Compound; Space group; System; Theory; Result; lab value
ordered Sn0.5Ge0.5O2; Cmmm; -; HSE06 hybrid DFT; "unit-cell parameter a 6.423 Å; cell length b 6.540 Å; c-axis length 3.036 Å; mass density 6.648 g/cc; ⟨d_NN⟩ 1.919 Å; mean nearest-neighbour (NN) distance of tin for a coordination number of 6 2.040 Å"; -
CoSe; -; sheet; r²SCAN+rVV10; "unit-cell parameter a 3.688 Å; ⟨d_NN⟩ 2.263 Å; thickness t measured between outermost atomic centres 3.047 Å"; -
TiNi2Si2; I4/mmm; -; r2SCAN meta-GGA; "unit-cell parameter a 3.596 Å; c-axis length 9.861 Å; mass density 5.768 g/cc; ⟨d_NN⟩ 2.348 Å; mean nearest-neighbour (NN) distance of silicon for a coordination number of 5 2.243 Å"; -
PbSnSe2; -; atomically thin sheet, 2L, parallel, top-layer Pb over bottom-layer Sn; r²SCAN+rVV10; "unit-cell parameter a 4.049 Å; ⟨d_NN⟩ 2.796 Å; thickness t measured between outermost atomic centres 13.74 Å; centre-to-centre interlayer spacing 8.290 Å"; -
Co3Ni; P4/mmm; -; DFT (PBEsol); "unit-cell parameter a 2.442 Å; c-axis length 6.974 Å; mass density 9.404 g/cc; ⟨d_NN⟩ 2.442 Å; mean nearest-neighbour (NN) distance of nickel for a coordination number of 12 2.456 Å"; -
TaAl2; Pnma; -; r2SCAN meta-GGA; "unit-cell parameter a 5.671 Å; cell length b 3.827 Å; c-axis length 8.845 Å; mass density 8.129 g/cc; ⟨d_NN⟩ 2.685 Å; mean nearest-neighbour (NN) distance of aluminum for a coordination number of 12 2.834 Å"; -
MnAl2Ge; P6_3/mmc; -; DFT (PBEsol); "unit-cell parameter a 4.072 Å; c-axis length 7.928 Å; mass density 5.295 g/cc; ⟨d_NN⟩ 2.467 Å; mean nearest-neighbour (NN) distance of germanium for a coordination number of 3 2.351 Å"; -
Cu2GeSTe2; Imm2; -; r2SCAN meta-GGA; "unit-cell parameter a 4.182 Å; cell length b 12.25 Å; c-axis length 5.567 Å; mass density 5.671 g/cc; ⟨d_NN⟩ 2.386 Å; mean nearest-neighbour (NN) distance of germanium for a coordination number of 4 2.524 Å"; -
PbTe; P6_3/mmc; -; r2SCAN meta-GGA; "unit-cell parameter a 4.544 Å; c-axis length 7.930 Å; mass density 7.841 g/cc; ⟨d_NN⟩ 3.288 Å; mean nearest-neighbour (NN) distance of lead for a coordination number of 6 3.288 Å"; PbTe (rock salt, Fm-3m): density 8.2 g/cm³ (300 K)
CuAu-ordered CuInS2; P-4m2; -; r2SCAN meta-GGA; "unit-cell parameter a 3.932 Å; c-axis length 5.488 Å; mass density 4.745 g/cc; ⟨d_NN⟩ 2.357 Å; mean nearest-neighbour (NN) distance of sulfur for a coordination number of 4 2.401 Å"; "a = 3.932, c = 5.498 Å (single crystal, single-crystal X-ray diffraction); CuInS2 (chalcopyrite, I-42d): density 4.75 g/cm³"
4H-ZnS; P6_3mc; -; r2SCAN meta-GGA; "unit-cell parameter a 3.808 Å; c-axis length 12.46 Å; mass density 4.137 g/cc; ⟨d_NN⟩ 2.333 Å; mean nearest-neighbour (NN) distance of sulfur for a coordination number of 4 2.333 Å"; "a = 3.82, c = 12.48 Å (4H); ZnS (wurtzite, P63mc): density 4.1 g/cm³ (synthetic)"
V5Cu; P4/mmm; -; r2SCAN meta-GGA; "unit-cell parameter a 3.008 Å; c-axis length 8.637 Å; mass density 6.764 g/cc; ⟨d_NN⟩ 2.548 Å; mean nearest-neighbour (NN) distance of vanadium for a coordination number of 14 2.737 Å"; -
4H-SiC; -; -; HSE06 hybrid DFT; "unit-cell parameter a 3.071 Å; c-axis length 10.05 Å; mass density 3.244 g/cc; ⟨d_NN⟩ 1.880 Å; mean nearest-neighbour (NN) distance of silicon for a coordination number of 4 1.882 Å"; a = 3.08 Å (4H, may contain about 1 at% Al, X-ray diffraction), density 3.21 g/cm³ (4-layer polytype, ceramic, sintered, mixed 4H/6H, powder with 0.6 wt% O)
CaF2; Fm-3m; -; HSE06 hybrid DFT; "unit-cell parameter a 5.468 Å; mass density 3.172 g/cc; ⟨d_NN⟩ 2.368 Å; mean nearest-neighbour (NN) distance of calcium for a coordination number of 8 2.368 Å"; a = 5.451 Å, density 3.1 g/cm³ (fluorite)
SrH2S2; -; atomically thin sheet, 2L, parallel, top-layer H over bottom-layer S; HSE06+D3; "unit-cell parameter a 4.649 Å; thickness t measured between outermost atomic centres 11.38 Å; centre-to-centre interlayer spacing 5.989 Å"; -
Pd2Al; I4/mcm; -; r2SCAN meta-GGA; "unit-cell parameter a 5.791 Å; c-axis length 5.282 Å; mass density 8.993 g/cc; ⟨d_NN⟩ 2.536 Å; mean nearest-neighbour (NN) distance of palladium for a coordination number of 15 2.938 Å"; Pd2Al (Pnma): density 9.339 g/cm³ (X-ray)
SnO; Pmn2_1; -; r²SCAN+rVV10; "unit-cell parameter a 3.312 Å; cell length b 5.769 Å; c-axis length 3.954 Å; mass density 5.922 g/cc; ⟨d_NN⟩ 2.124 Å; mean nearest-neighbour (NN) distance of tin for a coordination number of 3 2.132 Å"; SnO (tetragonal, P4/nmm): density 6.45 g/cm³ (298 K)
PbSnSSe; Cm; -; r²SCAN+rVV10; "unit-cell parameter a 14.52 Å; cell length b 4.155 Å; c-axis length 8.781 Å; mass density 6.786 g/cc; ⟨d_NN⟩ 2.700 Å; interaxial angle β in the conventional cell 126.2 deg"; -
La4Au3Ga; Pmm2; -; DFT (PBEsol); "unit-cell parameter a 3.995 Å; cell length b 4.669 Å; c-axis length 11.42 Å; mass density 9.484 g/cc; ⟨d_NN⟩ 3.060 Å; mean nearest-neighbour (NN) distance of lanthanum for a coordination number of 7 3.170 Å"; -
Po2Bi2S; -; atomically thin sheet; HSE06+D3; "unit-cell parameter a 4.289 Å; ⟨d_NN⟩ 3.040 Å; thickness t measured between outermost atomic centres 7.108 Å"; -
ZrNbMo2Si2; Pmn2_1; -; r2SCAN meta-GGA; "unit-cell parameter a 3.458 Å; cell length b 6.875 Å; c-axis length 8.149 Å; mass density 7.409 g/cc; ⟨d_NN⟩ 2.561 Å; mean nearest-neighbour (NN) distance of silicon for a coordination number of 9 2.664 Å"; -
Cu2AlFeS4; I-4; -; DFT (PBEsol); "unit-cell parameter a 5.225 Å; c-axis length 10.44 Å; mass density 3.941 g/cc; ⟨d_NN⟩ 2.256 Å; mean nearest-neighbour (NN) distance of copper for a coordination number of 4 2.264 Å"; -
AmI3; P6_3/m; -; DFT (PBEsol); "unit-cell parameter a 8.786 Å; c-axis length 4.325 Å; mass density 7.165 g/cc; ⟨d_NN⟩ 3.165 Å; mean nearest-neighbour (NN) distance of americium for a coordination number of 9 3.277 Å"; AmI3 (PuBr3 type, Cmcm): density 6.95 g/cm³
Au2In2Sb; P-3m1; -; r2SCAN meta-GGA; "unit-cell parameter a 4.463 Å; c-axis length 6.995 Å; mass density 10.26 g/cc; ⟨d_NN⟩ 2.813 Å; mean nearest-neighbour (NN) distance of antimony for a coordination number of 6 2.979 Å"; -